First-principles data

GGA-PBEsol run on Ta6AlGe in No. 200 finished: E_form = -0.16 eV atom⁻¹
r2SCAN+rVV10 run on MnVF6 in No. 148 finished: E_form = -3.10 eV atom⁻¹
BEEF-vdW run on Ti3Co4Zn in R-3m (remark: doubtful: it includes the strain energy of another functional's geometry) finished: E_form = -0.38 eV atom⁻¹
PET-OMAD-S (machine-learned potential) run on AgCuIn in I4mm finished: E_form = 0.03 eV atom⁻¹
HSE run on HfTiMoCu in No. 216 finished: E_form = -0.02 eV atom⁻¹
r2SCAN+SOC run on Al5N2As3 in R3m finished: E_form = -0.57 eV atom⁻¹
r²SCAN run on Pb2GeSiO8 in C2/m finished: E_form = -1.49 eV atom⁻¹
HSE run on LiAgSO4 in No. 82 finished: E_form = -1.53 eV atom⁻¹
r2SCAN-L run on MoB2 in P63/mmc finished: E_form = -0.41 eV atom⁻¹ [observed: MoB2 (phase not stated): formation enthalpy = -23 kcal/mol, or -0.332 eV/atom (298 K)]
GGA-PBEsol run on Ca3MgRh4N4 in No. 139 finished: E_form = -0.56 eV atom⁻¹
SevenNet-0+D3(BJ) (machine-learned potential) run on CuSe2O5 in C2/c (remark: not the ground state) finished: E_form = -0.74 eV atom⁻¹
RPA@r2SCAN run on TiOs2Sn in No. 225 finished: E_form = -0.31 eV atom⁻¹
optB88-vdW run on orthorhombic copper germanium selenide (remark: doubtful: it includes the strain energy of another functional's geometry) finished: E_form = -0.23 eV atom⁻¹ [observed: formation enthalpy = -173.9 kJ/mol, or -0.3004 eV/atom (298 K, EMF)]
HSE run on ordered Hf0.5Zr0.5Cu in No. 99 finished: E_form = -0.14 eV atom⁻¹
HSE run on W2IrRh5 in No. 38 finished: E_form = -0.37 eV atom⁻¹
GGA-PBEsol run on ZrMn2Co2Cu in No. 44 (remark: not the ground state; doubtful: the run may have ended in a false, metastable or unconverged electronic or spin state) finished: E_form = -0.08 eV atom⁻¹
r²SCAN run on AuCuIn2Te4 in No. 121 finished: E_form = -0.33 eV atom⁻¹
mBEEF run on BaGa2H2 in P-3m1 finished: E_form = -0.49 eV atom⁻¹
PET-MAD-S 1.6 (machine-learned potential) run on BaMg2Bi2 in No. 139 finished: E_form = -0.79 eV atom⁻¹
rev-vdW-DF2 run on Al5AgSe8 in F-43m finished: E_form = -0.76 eV atom⁻¹
vdW-DF-cx run on Ag2Al2STeSe2 in No. 5 (remark: doubtful: it includes the strain energy of another functional's geometry) finished: E_form = -0.54 eV atom⁻¹
r²SCAN run on Cu2NiSn in No. 123 finished: E_form = 0.00 eV atom⁻¹ [observed: Cu2NiSn (alloy, Fm-3m): formation enthalpy = -0.1461 eV/atom (298 K, tin solution drop calorimetry)]
mBEEF run on HfZrRuN3 in No. 156 finished: E_form = -1.13 eV atom⁻¹
GGA-PBEsol run on Ba4La2AlInO2 in No. 139 finished: E_form = -1.21 eV atom⁻¹
SCAN+rVV10 run on CaLu2AlO in No. 123 finished: E_form = -1.42 eV atom⁻¹
MS-B86bl run on BaCa2LaAu in No. 123 (remark: doubtful: it includes the strain energy of another functional's geometry) finished: E_form = -0.29 eV atom⁻¹
WC run on CaLaCd2 in No. 225 finished: E_form = -0.38 eV atom⁻¹
HSE run on In2AlNSb2 in No. 156 finished: E_form = 0.04 eV atom⁻¹
GGA-PBEsol run on ordered Cs0.5K0.5S in No. 44 finished: E_form = -0.94 eV atom⁻¹
OFR2 run on Sc2ZrGa in No. 25 finished: E_form = -0.26 eV atom⁻¹
SCAN run on PbMgSSe in R3m (remark: doubtful: it includes the strain energy of another functional's geometry) finished: E_form = -1.01 eV atom⁻¹
PET-OMAD-S (machine-learned potential) run on Y2ZnGa3Al4 in No. 115 finished: E_form = -0.37 eV atom⁻¹